formula & space group & functional & remark & V/N [A^3/atom] & observed \\
\hline
Sn7STe6 & R-3m & DFT-PBEsol & - & 29.9 & - \\
K$_2$PbZrTe$_4$ & #10 & AM05 & - & 35.1 & - \\
GeO2 & I41/amd & vdW-DF3-opt1 & - & 10.6 & GeO2 (P42/mnm): volume = 9.26 Å³/atom (diffraction) \\
CaIr$_2$SiGe & #107 & DFT-PBEsol & - & 17.0 & - \\
HfCo2Al & I4/mmm & DFT (r2SCAN) & - & 13.5 & - \\
MgHg2Se3 & Cmc21 & DFT (r2SCAN) & - & 28.4 & - \\
MnCo$_5$ & #189 & DFT (r2SCAN) & doubtful & 11.3 & - \\
BeMg$_3$Te$_2$S$_2$ & #8 & DFT-PBEsol & - & 24.8 & - \\
GaAl$_2$As$_3$ & #21 & PET-OMAD-S (machine-learned potential) & - & 22.9 & - \\
Na2MoF5 & P4/mmm & DFT-PBEsol & not the ground state & 16.9 & - \\
Fe$_3$MnB$_2$ & #42 & hybrid DFT (HSE06) & - & 9.8 & - \\
W2Co3Al & Cmmm & EAM (force field) & - & 13.7 & - \\
Ba$_2$CuO$_4$ & #139 & vdW-DF3-opt2 & - & 14.9 & - \\
BaCa$_2$SrTaNbO$_9$ & #156 & MACE-MPA-0 (machine-learned potential) & - & 16.2 & - \\
Ga$_7$P$_3$As$_4$ & #160 & DFT-PBEsol & - & 21.5 & - \\
Ag$_4$CaSb$_2$ & #166 & DFT (r2SCAN) & - & 22.4 & - \\